DFT results

compound; space group; system; method; result; experiment
HfO₄V; I4̄m2, #119; started as I-4m2; GGA-PBEsol; "density of states within about 0.2 eV of the Fermi level 0.553 states/eV per atom; spin polarisation near the Fermi level 94.20 %; largest spin moment on one atom 0.993 μB"; -
CdZnSe2; P3m1; +1.5% shear strain between [1-100] and [0001]; HSE06@PBE; calculated band gap 1.6 eV; unstrained CdZnSe2 (alloy, F-43m): band gap 2.1 eV (experimental value quoted from Adachi's 2009 compilation)
PbSZr; P4/nmm, #129; -4.5% biaxial strain in the (001) plane; GGA-PBEsol; strain normal to the (001) plane 2.122 %; -
HfSe₄Sn; -; two-dimensional crystal, +1% uniaxial strain along a shortest lattice vector; GGA-PBE; calculated band gap 0.0 eV; -